crystal	symmetry	system	experimental value	theory	remark	top optical phonon [cm-1]
tetragonal ordered Cd0.5Zn0.5S	P-4m2	-1.2% (001) biaxial strain	-	RPBE	without LO-TO splitting	287
hexagonal ScAuSn	P6_3/mmc	-	-	MACE-MPA-0 (machine-learned potential)	without LO-TO splitting	197
zinc-blende CdSe	F-43m	+1.6% biaxial strain in the (111) plane	unstrained CdSe (zincblende, F-43m): zone-centre TO phonon 169 cm⁻¹ (300 K)	PBEsol	without LO-TO splitting	164
B1 potassium fluoride	-	-	highest zone-centre phonon 185.8 cm⁻¹	PBE	without LO-TO splitting	168
NiMo	Pm-3m	-	-	SevenNet-l3i5 (machine-learned potential)	without LO-TO splitting	166
tetragonal Cd3SnS4	P4/mmm	-	-	PET-OMAD-S (machine-learned potential)	without LO-TO splitting	254
tetragonal ordered Ga0.75Al0.25As	P-4m2	-	-	PBEsol	without LO-TO splitting	376
rock-salt BaTe	Fm-3m	-	-	PBEsol	without LO-TO splitting	95
cubic red copper oxide	Pn-3m	uniaxial strain ∥ [001]: +1%	unstrained Cu2O (cuprite, Pn-3m): highest zone-centre phonon 605 cm⁻¹ (single crystal, infrared reflectance with Kramers-Kronig transformation)	rigid-ion Morse (force field)	without LO-TO splitting	713
cubic perovskite barium lithium fluoride	-	-	-	PET-MAD-S 1.6 (machine-learned potential)	without LO-TO splitting	399
D022 VAl3	I4/mmm	-0.8% uniaxial strain along [110]	-	PBEsol	without LO-TO splitting	406
cubic dimagnesium stannide	-	under 3 GPa	Mg2Sn (antifluorite, Fm-3m) at ambient pressure: highest zone-centre phonon 221 cm⁻¹ (ceramic, 300 K, Raman spectroscopy)	PBEsol	without LO-TO splitting	236
TiAgAl2	P4/mmm	-	-	r²SCAN	without LO-TO splitting	341
CsCl-type ruthenium monoaluminide	-	-	-	PBEsol	without LO-TO splitting	321
ZrSnS4	I-4	-	-	PBEsol	without LO-TO splitting	368
Cr3Si-type V3Pt	-	-	-	PBEsol	without LO-TO splitting	294
rutile zinc(II) fluoride	P4_2/mnm	+1% (001) biaxial strain	unstrained ZnF2 (rutile, P42/mnm): highest zone-centre phonon 522 cm⁻¹ (B2g Raman)	PBEsol	without LO-TO splitting	496
HfSnS4	I-4	-	-	PET-OMAD-S (machine-learned potential)	without LO-TO splitting	375
wurtzite aluminium nitride	P6_3mc	-	AlN (F-43m): highest zone-centre phonon 646 cm⁻¹ (film, infrared spectroscopic ellipsometry)	PET-OMAD-S (machine-learned potential)	without LO-TO splitting	712
tetragonal TaRuCo2	P4/mmm	-	-	SevenNet-l3i5 (machine-learned potential)	without LO-TO splitting	222
antifluorite dilithium oxide	-	+2.25% [001]/[110] shear strain	unstrained Li2O (antifluorite, Fm-3m): highest zone-centre phonon 520 cm⁻¹ (powder, Raman spectroscopy)	PET-OMat-S (machine-learned potential)	without LO-TO splitting	531
tetragonal AgSn3	I4/mmm	-	-	PBEsol	without LO-TO splitting	125
B27 titanium monosilicide	-	-	-	PET-OMAD-S (machine-learned potential)	without LO-TO splitting	457
KLaS2	R-3m	+4.5% biaxial strain in the (0001) plane, other dimensions held	-	LDA	without LO-TO splitting	222